DFT results

| crystal | symmetry | system | functional | remark | result | lab value |
|---|---|---|---|---|---|---|
| Ir1 Mg1 Ni1 Zr1 | F-43m, #216 | - | GGA-PBEsol | - | elastic constant C44 80.61 GPa; Poisson's ratio (Hill average) 0.373; longitudinal speed of sound in a polycrystal 4.744 km/s; transverse speed of sound in a polycrystal 2.136 km/s; elastic Debye temperature 287.4 K | - |
| NbOI3 | C2/m | - | r²SCAN+D3(BJ) | - | volume 31.3 Å³ per atom | - |
| Cu1 Nb1 Pd2 | P4/mmm, #123 | - | r²SCAN | - | density 10.27 g/cm³; mean distance to the nearest neighbour 2.757 Å; lattice constant a 3.929 Å; lattice constant c 3.868 Å; mean distance from the Pd site to its 12 nearest neighbours 2.764 Å | - |
| Hf1 N3 Y2 | P-3m1, #164 | - | r²SCAN+SOC | - | density of states within about 0.2 eV of the Fermi level 0.180 states/eV per atom | - |
| B1 Ba1 Se3 | P1, #1 | - | r²SCAN0 | - | theoretical band gap 2.94 eV | - |
| VRh | P2/m | - | LDA | - | volume 12.9 Å³ per atom | VRh (P4/mmm): volume 13.58 Å³/atom (diffraction) |
| Cr1 Mo3 Ru2 | R-3m, #166 | biaxially strained by -1.2% in the (11-20) plane | MACE-MPA-0 (machine-learned potential) | - | volume 14.3 Å³ per atom | - |
| Ga1 Mg2 Si1 | Amm2, #38 | -2.25% [100] uniaxial strain, lateral dimensions fixed | HSE06 | - | theoretical band gap 0.00 eV | - |
| Al1 Ni1 Pd1 Ti1 | F-43m, #216 | - | OFR2 | - | formation energy -0.66 eV per atom | - |
| Al5 As1 P2 Sb2 | R3m, #160 | - | GGA-PBEsol | doubtful: the gap is so narrow that the bands may be inverted | hole mass (harmonic mean over directions) 0.274 m_e | - |
| Gd3 Rb1 S6 Tl2 | C2/m, #12 | - | TASK | - | net magnetic moment 1.75 μB per atom | - |
| Ba1 H1 I1 O1 | P6_3mc, #186 | - | SG4 | - | lowest optical phonon at the zone centre (negative if imaginary) 15.21 cm⁻¹; mean electronic relative permittivity 3.516; long-wavelength refractive index (mean over directions) 1.875; birefringence (extraordinary less ordinary index) 0.022 | - |
| Cu1 La1 Si3 | I4mm, #107 | - | LDA | - | density of states within about 0.2 eV of the Fermi level 0.408 states/eV per atom | - |
| Ir1 Ru1 Y1 | Imma, #74 | - | r²SCAN | - | density of states within about 0.2 eV of the Fermi level 0.903 states/eV per atom | - |
| Hf1 O4 Zn2 | Pbam, #55 | - | r²SCAN | - | lattice constant a 5.217 Å; lattice constant b 9.653 Å; lattice constant c 3.254 Å; density 7.563 g/cm³; mean distance to the nearest neighbour 1.961 Å | - |
| Hf2PtSe3Te3 | Cm | -1% uniaxial strain along [010] | r²SCAN+D3(BJ) | - | longest distance from Te to its first shell of neighbours 2.943 Å; mean transverse strain 0.280 % | - |